* W4CrSc (Cm, no. 8), at 3 GPa: r2SCAN+rVV10 volume 15.5 Å³/atom
* C4Cl3CoO4Si (R3, no. 146): HSE06+D3 volume 20.0 Å³/atom
* Al2Ag2TaGe (I4/mmm, no. 139): PBEsol volume 16.5 Å³/atom
* SrTa2O6 (P-31m), -1.2% biaxial strain in the (10-10) plane: r²SCAN volume 14.3 Å³/atom; vs lab value: unstrained SrTa2O6 (Pnma): volume 13.12 Å³/atom (diffraction)
* FeW4MoTa6 (Imm2, no. 44): r²SCAN volume 16.4 Å³/atom
* Mg6Si2NF (Fm-3m, no. 225), (111)-plane biaxial strain: -0.8%: PET-MAD-S 1.6 (machine-learned potential) volume 15.1 Å³/atom
* Sn2S3Se (P-1): PET-OMat-S+D3(BJ) (machine-learned potential) volume 23.6 Å³/atom
* Ca2Si3O8 (C2/m, no. 12): PBEsol volume 10.4 Å³/atom
* TiHf3Ba4O12 (Amm2, no. 38): SevenNet-l3i5 (machine-learned potential) volume 14.6 Å³/atom
* SnIn2Au6Sb (P-6m2, no. 187): r²SCAN volume 22.0 Å³/atom
* NbLaB4 (P6/mmm, no. 191): r²SCAN volume 11.2 Å³/atom
* BiIn2Ni2Co2Sb (Pm, no. 6): r²SCAN volume 17.4 Å³/atom
* Zn5MgS6 (C222, no. 21), -3% uniaxial deformation along [001]: PET-OMAD-S+D3(BJ) (machine-learned potential) volume 19.1 Å³/atom
* ZrAg2MgSe4 (I-4, no. 82): PBEsol volume 26.5 Å³/atom
* B5AlP5As (P3m1, no. 156), +3% uniaxial deformation along [11-20]: GFN1-xTB (tight binding) volume 13.9 Å³/atom
* Mg4HgSe2Te3 (R3m, no. 160), +1.6% uniaxial deformation along [11-20]: r²SCAN volume 31.2 Å³/atom
* ZnPb2MgS4 (I-4, no. 82), at 2 GPa: PET-OMAD-S (machine-learned potential) volume 22.2 Å³/atom
* PtFeMnTi (Pmmm, no. 47), +1.2% uniaxial deformation along [001]: PBEsol volume 13.3 Å³/atom
* cubic cobalt monogermanide: vdW-DF2 volume 14.1 Å³/atom
* Ti3Zr2Ge4 (P21/c, no. 14), (001)-plane biaxial strain: +2.4%: PBEsol volume 17.3 Å³/atom
* AlCuAgHf (F-43m, no. 216): MS1 volume 16.0 Å³/atom
* C6H5IN2 (P-1, no. 2): r2SCAN+D3(BJ) volume 13.2 Å³/atom
* RuIr5Ta2Ge4 (I4/mmm, no. 139): HSE06 volume 14.5 Å³/atom
* Hg2Mg2Sr (I4/mmm, no. 139): MACE-MPA-0 (machine-learned potential) volume 27.0 Å³/atom
* Mo3V (Fm-3m, no. 225), at 7.5 GPa: optB86b-vdW volume 14.5 Å³/atom
* Cr4Mo2V3 (P-3m1, no. 164), at 10 GPa: MACE-MPA-0 (machine-learned potential) volume 12.7 Å³/atom
* rokühnite (H4FeO2Cl2), -1.5% uniaxial deformation along [001]: vdW-DF-cx volume 11.4 Å³/atom; vs lab value: unstrained H4FeO2Cl2 (C2/m): volume 12.57 Å³/atom (diffraction)
* C18H14O2S2 (P-1, no. 2), at 2 GPa: rVV10 volume 9.2 Å³/atom; vs lab value: C18H14O2S2 (P-1) at ambient pressure: volume 10.94 Å³/atom (293 K, diffraction)
* H8Mn3P2O12 (P21/c, no. 14): PBEsol+U (remark: not the ground state) volume 9.0 Å³/atom
* SnMnCd (P4/nmm, no. 129): HSE06 (remark: not the ground state) volume 22.4 Å³/atom
* Lu3NbO7 (Pnma): r²SCAN volume 12.7 Å³/atom
* TaTiO4 (I-4m2, no. 119): r²SCAN volume 12.6 Å³/atom